First-principles data

- Zn₆S₅Se [#5]: HSE06 hybrid DFT unit-cell parameter a 12.23 Å, cell parameter along the b axis 5.470 Å, c 7.737 Å
- Ba₂BiSb₃ [#12]: r2SCAN meta-GGA (remark: doubtful: this method may have relaxed the cell to another structure than the given one) mixing enthalpy with respect to Fd3̄m BaBi₂ and Fd3̄m BaSb₂ -2.831 meV/atom
- ZnInGaSe3Te [P1], neutral Ga-on-Te antisite, 35-atom cell, from the pure elements: HSE06 hybrid DFT (remark: doubtful: it includes the strain energy of another functional's geometry) E_f 2.4 eV
- zinc-blende AlAs [F-43m], Sn substituting for Al, 1 in 27: DFT-LDA computed largest spacing between adjacent energy levels near the Fermi level 1.217 eV, computed ε(lowest unoccupied) − ε(highest occupied) 0.000 eV [measured: undoped AlAs (F-43m): band gap = 2.16 eV]
- NaCu3ZrTe2S2 [Cmm2]: HSE06 hybrid DFT direction-averaged hole mass mh (harmonic mean) 0.485 mₑ, Hill shear modulus 14.48 GPa, E_VRH 38.25 GPa, Poisson's ratio (Voigt–Reuss–Hill average) 0.321, polycrystalline longitudinal elastic wave velocity vl 3.396 km s⁻¹, isotropic aggregate VS 1.745 km s⁻¹
- Sr₂Pt₄Al₃Si [#21], Pb(Al) (4-fold site), 1 in 9: r2SCAN meta-GGA substitutional energy 1.6 eV
- Pt₇SnSb₂ [#139], (100) surface, 7.9 Å film: r2SCAN meta-GGA specific surface energy 1.3 J/m^2
- In₅AlP₅As [#8], Oᵢ⁰, 36-atom cell: MGGAC computed largest spacing between adjacent energy levels near the Fermi level 1.980 eV, computed ε(lowest unoccupied) − ε(highest occupied) 1.980 eV
- magnesium indate [#74], Cu(Mg), 1 in 4: DFT (PBEsol) substitutional energy 5.1 eV
- Nb3AsP2 [Fdd2], (100) surface, 7.1 Å film: DFT (PBEsol) E_vac − EF 4.0 eV
- InGa₂AlAs₄ [#5]: DFT (PBEsol) volume 24 Å3/atom
- ThRuSi₃ [#107], Al(Si) (4-fold site), 1 in 15: r2SCAN meta-GGA unit-cell parameter a 4.224 Å, c 9.984 Å, mean dopant–neighbour distance over the 4 closest atoms 2.549 Å, change in average atomic volume 0.626 %
- LiScPb₂O₆ [#146], In(Pb) (site 1 of 2), 12.5% In: PBE0 net spin magnetisation per cell 1 Bohr magnetons, max. atomic spin moment ms 0.181 Bohr magnetons
- hexagonal barium metatitanate [#194], vanadium at the Ti position (site 1 of 2), 1 in 6: HSE06 hybrid DFT (remark: doubtful: the cell's symmetry or starting geometry may have kept it from a lower structure) computed largest spacing between adjacent energy levels near the Fermi level 2.201 eV, computed ε(lowest unoccupied) − ε(highest occupied) 2.201 eV [measured: undoped BaTiO3 (P4mm): band gap = 3.25 eV]
- Ca₆SiGeN₆ [#146]: DFT-LDA (remark: doubtful: it includes the strain energy of another functional's geometry) mixing enthalpy with respect to R3̄ Ca₃GeN₃ and R3̄ Ca₃SiN₃ -6.092 meV/atom
- Fe₃Al₄ [#139], (100) surface, 5.9 Å film: HSE06 hybrid DFT (remark: doubtful: it includes the strain energy of another functional's geometry) specific surface energy 1.7 J/m^2
- magnesium aluminium oxide spinel, Cu(Mg), 12.5% Cu: r2SCAN meta-GGA net spin magnetisation per cell 1 Bohr magnetons, max. atomic spin moment ms 0.670 Bohr magnetons
- BaCuAs [#194], As(Cu)⁰, 24-atom cell: HSE12s D(E) averaged from about 0.4 eV below to about 0.4 eV above EF 0.108 states/eV per atom
- K₅PdO₂Br [#123], Br(Pd)⁰, 36-atom cell, from the pure elements: DFT-LDA (remark: doubtful: it includes the strain energy of another functional's geometry) E_f -1.3 eV
- Ca₂Ir₂Ga [#71], (100) surface, 4.0 Å film: DFT (PBEsol) computed band gap 0.0 eV
- AuCu₃ [#47]: vdW-DF2 D(E) averaged from about 0.4 eV below to about 0.4 eV above EF 0.285 states/eV per atom
- TaCo [#63]: r²SCAN+SOC computed band gap 0.0 eV
- InAlO3 [Pnma], (100) surface, 10.5 Å film: HISS+SOC computed band gap 4.3 eV
- Al₂SiSe [#122]: MS-PBEl direction-averaged hole mass mh (harmonic mean) 0.602 mₑ